Computed values

PET-OMat-S (machine-learned potential) run on rhombohedral WSi4C5 [R3m] finished: V/N = 11 A^3/atom
MACE-MPA-0 (machine-learned potential) run on monoclinic Fe3Co2Ni [P2/m], -1% isotropic strain within the (100) plane finished: V/N = 12 A^3/atom
PBE+D3(BJ) run on hexagonal NbMo2ReS8 [P-6m2], -0.5% isotropic strain within the (0001) plane finished: V/N = 17 A^3/atom
PET-OMat-S (machine-learned potential) run on orthorhombic YSc4N5 [Immm] finished: V/N = 12 A^3/atom
PET-OMat-S (machine-learned potential) run on rhombohedral Al4NPAs2 [R3m] finished: V/N = 19 A^3/atom
MACE-MPA-0 (machine-learned potential) run on cubic SrHfO3 [Pm-3m] finished: V/N = 14 A^3/atom
PBE+U run on orthorhombic Au2NiFeF7 [Imma] finished: V/N = 14 A^3/atom
PBEsol+D3(BJ) run on zinc-blende GaBi finished: V/N = 31 A^3/atom
DFT (PBE) run on tetragonal ZnNb2Se6 [P42/mnm] finished: V/N = 24 A^3/atom
DFT (PBEsol) run on hexagonal HfWN2 [P-6m2], at 4 gigapascals finished: V/N = 11 A^3/atom
MACE-MPA-0 (machine-learned potential) run on monoclinic Sn2Ge3SiN8 [C2/m], +0.8% uniaxial deformation along [100] finished: V/N = 11 A^3/atom
PET-OMat-S (machine-learned potential) run on tetragonal RuCoNi2Si8 [P4mm], +0.5% isotropic strain within the (001) plane finished: V/N = 14 A^3/atom
EAM (force field) run on monoclinic NiAl [C2/m], +1% isotropic strain within the (010) plane finished: V/N = 12 A^3/atom; vs measured: unstrained NiAl (Pm-3m): volume = 11.96 Å³/atom (diffraction)
rigid-ion Morse (force field) run on TiSiO4 [P-3m1] finished: V/N = 20 A^3/atom
DFT (PBEsol) run on cubic LiAgIn2 [F-43m] finished: V/N = 20 A^3/atom
DFT (PBE) run on trigonal InGaPSb [P3m1], -0.5% isotropic strain within the (0001) plane finished: V/N = 28 A^3/atom
DFT (PBEsol) run on Ga6P5As [P-4m2] finished: V/N = 20 A^3/atom
MACE-MPA-0 (machine-learned potential) run on orthorhombic CaSrZr2O6 [Amm2] finished: V/N = 15 A^3/atom
PET-OMat-S (machine-learned potential) run on tetragonal TaNbO4 [P-421m] finished: V/N = 12 A^3/atom
Stillinger-Weber (force field) run on zinc-blende ZnS [F-43m], +1% isotropic strain within the (111) plane finished: V/N = 20 A^3/atom; vs measured: unstrained ZnS (F-43m): volume = 19.84 Å³/atom (diffraction)
r2SCAN meta-GGA run on hexagonal Na6SbBi [P-6m2], +1% uniaxial deformation along [1-100] finished: V/N = 30 A^3/atom
DFT (PBE) run on cubic perovskite CsCaBr3 [Pm-3m] finished: V/N = 38 A^3/atom
r²SCAN+rVV10 run on rock-salt GeSe [Fm-3m] finished: V/N = 22 A^3/atom; vs measured: GeSe (Pnma): volume = 22.57 Å³/atom (diffraction)
GFN1-xTB (tight binding) run on monoclinic In5PAs4 [Cm] finished: V/N = 28 A^3/atom
PET-OMat-S (machine-learned potential) run on rhombohedral In3GaO6 [R3] finished: V/N = 12 A^3/atom
MACE-MPA-0 (machine-learned potential) run on cubic MoSi [P213] finished: V/N = 15 A^3/atom
DFT (PBEsol) run on IrNiSi2 [Pmn21], -3% biaxial strain in the (001) plane finished: V/N = 13 A^3/atom
DFT (PBEsol) run on rhombohedral TiWN2 [R-3m], at 3 gigapascals finished: V/N = 10 A^3/atom
DFT (PBEsol) run on tetragonal Sr2TiNbO6 [P4/mmm], -1.6% isotropic strain within the (110) plane finished: V/N = 12 A^3/atom
DFT-LDA run on löllingite (FeAs2) finished: V/N = 14 A^3/atom; vs measured: volume = 15.19 Å³/atom (diffraction)
DFT (PBEsol) run on hexagonal WMoN2 [P63/mmc] finished: V/N = 10 A^3/atom
PET-MAD-S 1.6 (machine-learned potential) run on hexagonal CdF2 [P6222] finished: V/N = 31 A^3/atom; vs measured: CdF2 (Fm-3m): volume = 13.03 Å³/atom (diffraction)